Compound	Symmetry	System	Theory	Result	measured
Ta3IrGa5	P-62m	-	r2SCAN+SOC	density of electronic states g(E) within roughly 0.2 eV on either side of the Fermi level 0.633 states/eV per atom	-
ordered Sc0.5In0.5N	Pmmn	-	DD-RSH-CAM	calculated band gap 2.80 eV	-
AuInSn	F-43m	-	LDA	density of electronic states g(E) within roughly 0.2 eV on either side of the Fermi level 0.331 states/eV per atom; mean magnitude of the group velocity on the Fermi surface 10.85 10⁵ m/s; isotropic shear modulus μ (Hill approximation) 17.63 GPa; VRH Young's modulus 49.43 GPa; c11 108.9 GPa; c12 71.24 GPa	-
CaCu2	Imma	in the CaAu2 lattice	PBEsol	minimum optical phonon frequency ω_min at the Γ point (imaginary modes negative) -52.50 cm⁻¹	-
MgZn2CdTeSSe2	Pm	-	r2SCAN	cell volume per atom 25.7 Å³/atom	-
NaMg2AlS4	I-42m	-	rSCAN	formation energy from the elements -1.54 eV/atom	-
cubic TiF3	-	-	r2SCAN	cell volume per atom 15.0 Å³/atom	TiF3 (R-3c): volume 14.53 Å³/atom (diffraction)
Ca2AgIn	P4/mmm	-	LDA	formation energy from the elements -0.43 eV/atom	-